{"formula": "potassium sodium bromide (KNaBr₂)", "sg": "P4/mmm, tetragonal", "xc": "GGA-PBEsol", "calculated density [g/cm^3]": 2.962, "mean nearest-neighbor separation [Å]": 3.144, "mean Na–neighbor distance (6 nearest neighbors) [Å]": 3.145, "mean K–neighbor distance (6 nearest neighbors) [Å]": 3.145}
{"formula": "TiAg2In", "sg": "Fm-3m", "xc": "GGA-PBEsol", "calculated density [g/cm^3]": 8.975, "mean nearest-neighbor separation [Å]": 2.833, "unit cell dimension a [Å]": 6.543, "avg. NN distance at the Ag site (8 neighbors) [Å]": 2.833}
{"formula": "intermetallic PtAl", "sg": "Pnma, orthorhombic", "xc": "GGA-PBEsol", "calculated density [g/cm^3]": 12.18, "mean nearest-neighbor separation [Å]": 2.533, "unit cell dimension a [Å]": 5.414, "unit-cell parameter b [Å]": 4.109, "unit-cell parameter c [Å]": 5.442, "avg. NN distance at the Al site (8 neighbors) [Å]": 2.695, "lab value": "PtAl (P213): density = 12.8 g/cm³ (X-ray)"}
{"formula": "vacancy-ordered double perovskite PtRb₂Cl₆", "xc": "r²SCAN", "calculated density [g/cm^3]": 3.884, "mean nearest-neighbor separation [Å]": 2.600, "unit cell dimension a [Å]": 9.965, "avg. NN distance at the Pt site (6 neighbors) [Å]": 2.335, "lab value": "density = 3.94 g/cm³ (290.65 K), a = 9.88 Å (K2PtCl6 type)"}
{"formula": "niobium iron ruthenium antimonide (Nb₂FeRuSb₂)", "sg": "P4̄m2, tetragonal", "xc": "GGA-PBEsol", "calculated density [g/cm^3]": 8.965, "mean nearest-neighbor separation [Å]": 2.581, "mean Fe–neighbor distance (8 nearest neighbors) [Å]": 2.571, "mean Ru–neighbor distance (8 nearest neighbors) [Å]": 2.635}
{"formula": "AgZnPS4", "sg": "I-4", "xc": "GGA-PBEsol", "calculated density [g/cm^3]": 3.691, "mean nearest-neighbor separation [Å]": 2.158, "unit cell dimension a [Å]": 5.672, "unit-cell parameter c [Å]": 9.298, "avg. NN distance at the Ag site (4 neighbors) [Å]": 2.481, "lab value": "AgZnPS4 (orthorhombic, Pna21): density = 3.829 g/cm³ (calculated from X-ray cell)"}
{"formula": "Ga₄AsP₃", "sg": "P4̄3m, cubic", "xc": "GGA-PBEsol", "calculated density [g/cm^3]": 4.481, "mean nearest-neighbor separation [Å]": 2.371, "unit cell dimension a [Å]": 5.491, "mean As–neighbor distance (4 nearest neighbors) [Å]": 2.420, "mean P–neighbor distance (4 nearest neighbors) [Å]": 2.364}
{"formula": "intermetallic ScTiRu₂", "sg": "P4/mmm, tetragonal", "xc": "GGA-PBEsol", "calculated density [g/cm^3]": 8.206, "mean nearest-neighbor separation [Å]": 2.686, "mean Sc–neighbor distance (8 nearest neighbors) [Å]": 2.686, "mean Ti–neighbor distance (8 nearest neighbors) [Å]": 2.686}
{"formula": "3C-SiC", "case": "-1% uniaxial strain along [001]", "xc": "GGA-PBEsol", "calculated density [g/cm^3]": 3.237, "mean nearest-neighbor separation [Å]": 1.883, "shortest Si nearest-neighbour distance [Å]": 1.883, "longest Si–X distance (X = first-shell neighbor) [Å]": 1.883, "strain averaged over the two transverse directions [%]": 0.268, "lab value": "unstrained SiC (cubic, F-43m): density = 3.2 g/cm³ (298 K)"}
{"formula": "zirconium vanadium nitride (ZrVN)", "sg": "P4/nmm, tetragonal", "xc": "GGA-PBEsol", "calculated density [g/cm^3]": 6.922, "mean nearest-neighbor separation [Å]": 2.088, "unit cell dimension a [Å]": 3.206, "unit-cell parameter c [Å]": 7.288, "avg. NN distance at the Zr site (5 neighbors) [Å]": 2.266}
{"formula": "alpha-Zr", "sg": "P6₃/mmc, hexagonal", "xc": "GGA-PBEsol", "calculated density [g/cm^3]": 6.738, "mean nearest-neighbor separation [Å]": 3.152, "unit cell dimension a [Å]": 3.185, "unit-cell parameter c [Å]": 5.119, "avg. NN distance at the Zr site (12 neighbors) [Å]": 3.168, "lab value": "density = 6.51 g/cm³ (hcp, 293 K), a = 3.231, c = 5.146 Å (α, hexagonal)"}
{"formula": "9R Li", "xc": "GGA-PBEsol", "calculated density [g/cm^3]": 0.574, "mean nearest-neighbor separation [Å]": 3.037, "unit cell dimension a [Å]": 3.037, "unit-cell parameter c [Å]": 22.62, "shortest interatomic distance involving Li [Å]": 3.037, "lab value": "a = 3.101, c = 22.765 Å (9-layer polytype, polycrystal, 20 K, neutron powder diffraction by Berliner et al.); Li (Im-3m): density = 0.534 g/cm³ (at STP)"}
{"formula": "rock salt CdTe", "xc": "GGA-PBEsol", "calculated density [g/cm^3]": 7.370, "mean nearest-neighbor separation [Å]": 3.001, "unit cell dimension a [Å]": 6.003, "shortest interatomic distance involving Cd [Å]": 3.001, "lab value": "CdTe (zincblende, F-43m): density = 5.854 g/cm³"}
{"formula": "Hf₄CN₃", "sg": "Pm3̄m, cubic", "xc": "GGA-PBEsol", "calculated density [g/cm^3]": 13.76, "mean nearest-neighbor separation [Å]": 2.263, "unit cell dimension a [Å]": 4.525, "avg. NN distance at the Hf site (6 neighbors) [Å]": 2.263}
{"formula": "baddeleyite-type TiO2", "sg": "P21/c", "xc": "GGA-PBEsol", "calculated density [g/cm^3]": 4.624, "mean nearest-neighbor separation [Å]": 1.914, "unit cell dimension a [Å]": 4.784, "unit-cell parameter b [Å]": 4.867, "unit-cell parameter c [Å]": 5.004, "conventional-cell β [deg]": 100.0, "lab value": "density = 4.72 g/cm³ (akaogiite)"}
{"formula": "TiMo2", "sg": "P-3m1", "xc": "GGA-PBEsol", "calculated density [g/cm^3]": 8.659, "mean nearest-neighbor separation [Å]": 2.678, "unit cell dimension a [Å]": 4.381, "unit-cell parameter c [Å]": 2.767, "avg. NN distance at the Mo site (8 neighbors) [Å]": 2.706}
{"formula": "rock salt NaF", "case": "+1% biaxial strain in the (001) plane", "xc": "GGA-PBEsol", "calculated density [g/cm^3]": 2.738, "mean nearest-neighbor separation [Å]": 2.313, "shortest F nearest-neighbour distance [Å]": 2.313, "longest F–X distance (X = first-shell neighbor) [Å]": 2.346, "out-of-plane strain normal to (001) [%]": -0.416, "lab value": "unstrained NaF (Fm-3m): density = 2.79 g/cm³ (293 K)"}
{"formula": "B2 RuSc", "sg": "Pm3̄m, cubic", "case": "+1% biaxial strain in the (001) plane", "xc": "GGA-PBEsol", "calculated density [g/cm^3]": 7.545, "mean nearest-neighbor separation [Å]": 2.754, "shortest Sc nearest-neighbour distance [Å]": 2.754, "longest Sc–X distance (X = first-shell neighbor) [Å]": 2.754, "out-of-plane strain normal to (001) [%]": -0.799, "lab value": "unstrained RuSc (B2, Pm-3m): density = 7.4 g/cm³"}
{"formula": "O3-TiNaO₂", "sg": "R3̄m, rhombohedral", "xc": "GGA-PBEsol", "calculated density [g/cm^3]": 4.130, "mean nearest-neighbor separation [Å]": 2.124, "unit cell dimension a [Å]": 2.952, "unit-cell parameter c [Å]": 16.44, "avg. NN distance at the O site (3 neighbors) [Å]": 2.055, "lab value": "a = 3.045, c = 16.262 Å (295 K, powder diffraction)"}
{"formula": "tantalum niobium ruthenium antimonide (TaNbRu₂Sb₂)", "sg": "P4̄m2, tetragonal", "xc": "GGA-PBEsol", "calculated density [g/cm^3]": 10.41, "mean nearest-neighbor separation [Å]": 2.651, "mean Ta–neighbor distance (4 nearest neighbors) [Å]": 2.649, "mean Nb–neighbor distance (4 nearest neighbors) [Å]": 2.654}
{"formula": "CrB-type NbB", "sg": "Cmcm, orthorhombic", "xc": "GGA-PBEsol", "calculated density [g/cm^3]": 7.674, "mean nearest-neighbor separation [Å]": 2.136, "unit cell dimension a [Å]": 3.277, "unit-cell parameter b [Å]": 8.691, "unit-cell parameter c [Å]": 3.152, "avg. NN distance at the Nb site (7 neighbors) [Å]": 2.426, "lab value": "density = 7.5 g/cm³ (theoretical (X-ray) density), a = 3.298, b = 8.724, c = 3.166 Å (diffraction, on the paper's own axes)"}
{"formula": "FeAs2", "sg": "Pnnm", "xc": "r²SCAN", "calculated density [g/cm^3]": 7.599, "mean nearest-neighbor separation [Å]": 2.359, "unit cell dimension a [Å]": 5.251, "unit-cell parameter b [Å]": 5.964, "unit-cell parameter c [Å]": 2.870, "avg. NN distance at the Fe site (6 neighbors) [Å]": 2.360, "lab value": "density = 7.4 g/cm³ (loellingite), a = 5.301, b = 5.986, c = 2.882 Å (diffraction, on the paper's own axes)"}
{"formula": "cubic LaH₂", "case": "-1% biaxial strain in the (001) plane", "xc": "GGA-PBEsol", "calculated density [g/cm^3]": 5.390, "mean nearest-neighbor separation [Å]": 2.416, "shortest H nearest-neighbour distance [Å]": 2.416, "longest H–X distance (X = first-shell neighbor) [Å]": 2.416, "out-of-plane strain normal to (001) [%]": 1.156, "lab value": "unstrained LaH2 (fcc, Fm-3m): density = 5.14 g/cm³"}
{"formula": "fluorite-type In₂Au", "case": "+0.5% uniaxial strain along [001]", "xc": "GGA-PBEsol", "calculated density [g/cm^3]": 10.11, "mean nearest-neighbor separation [Å]": 2.834, "shortest Au nearest-neighbour distance [Å]": 2.834, "longest Au–X distance (X = first-shell neighbor) [Å]": 2.834, "strain averaged over the two transverse directions [%]": -0.224, "lab value": "unstrained In2Au (Fm-3m): density = 10.3 g/cm³"}
{"formula": "Mg3ZnO4", "sg": "Pm-3m", "case": "-1% biaxial strain in the (001) plane", "xc": "GGA-PBEsol", "calculated density [g/cm^3]": 4.495, "mean nearest-neighbor separation [Å]": 2.094, "shortest O nearest-neighbour distance [Å]": 2.094, "longest O–X distance (X = first-shell neighbor) [Å]": 2.131, "out-of-plane strain normal to (001) [%]": 0.772}
{"formula": "titanium molybdenum carbide (TiMoC)", "sg": "P3m1, trigonal", "xc": "GGA-PBEsol", "calculated density [g/cm^3]": 7.015, "mean nearest-neighbor separation [Å]": 2.100, "unit cell dimension a [Å]": 2.986, "unit-cell parameter c [Å]": 4.776, "avg. NN distance at the Ti site (3 neighbors) [Å]": 2.096}
{"formula": "potassium lanthanum telluride (KLaTe₂)", "sg": "R3̄m, rhombohedral", "xc": "GGA-PBEsol", "calculated density [g/cm^3]": 4.772, "mean nearest-neighbor separation [Å]": 3.284, "unit cell dimension a [Å]": 4.646, "unit-cell parameter c [Å]": 24.19, "avg. NN distance at the Te site (6 neighbors) [Å]": 3.362, "lab value": "a = 4.666, c = 24.411 Å (diffraction)"}
{"formula": "mercury zinc telluride (Hg₂ZnTe₃)", "sg": "I4̄m2, tetragonal", "xc": "GGA-PBEsol", "calculated density [g/cm^3]": 7.279, "mean nearest-neighbor separation [Å]": 2.733, "unit cell dimension a [Å]": 4.502, "unit-cell parameter c [Å]": 19.12, "avg. NN distance at the Hg site (4 neighbors) [Å]": 2.810}
{"formula": "LiMgPdCd", "sg": "F-43m", "xc": "GGA-PBEsol", "calculated density [g/cm^3]": 6.286, "mean nearest-neighbor separation [Å]": 2.779, "unit cell dimension a [Å]": 6.417, "avg. NN distance at the Cd site (8 neighbors) [Å]": 2.779}
{"formula": "indium gallium nitride (InGaN₂)", "sg": "I4̄2d, tetragonal", "xc": "GGA-PBEsol", "calculated density [g/cm^3]": 6.647, "mean nearest-neighbor separation [Å]": 2.006, "unit cell dimension a [Å]": 4.763, "unit-cell parameter c [Å]": 9.362, "avg. NN distance at the In site (4 neighbors) [Å]": 2.155}
{"formula": "HP3-SiS₂", "xc": "GGA-PBEsol", "calculated density [g/cm^3]": 2.353, "mean nearest-neighbor separation [Å]": 2.141, "unit cell dimension a [Å]": 5.499, "unit-cell parameter c [Å]": 8.606, "avg. NN distance at the S site (2 neighbors) [Å]": 2.141, "lab value": "a = 5.42, c = 8.718 Å (X-ray diffraction); SiS2 (orthorhombic, Ibam): density = 2.04 g/cm³"}
{"formula": "intermetallic AgCuIn₂", "sg": "P3̄m1, trigonal", "xc": "GGA-PBEsol", "calculated density [g/cm^3]": 8.270, "mean nearest-neighbor separation [Å]": 2.662, "unit cell dimension a [Å]": 4.196, "unit-cell parameter c [Å]": 5.280, "avg. NN distance at the In site (6 neighbors) [Å]": 2.763}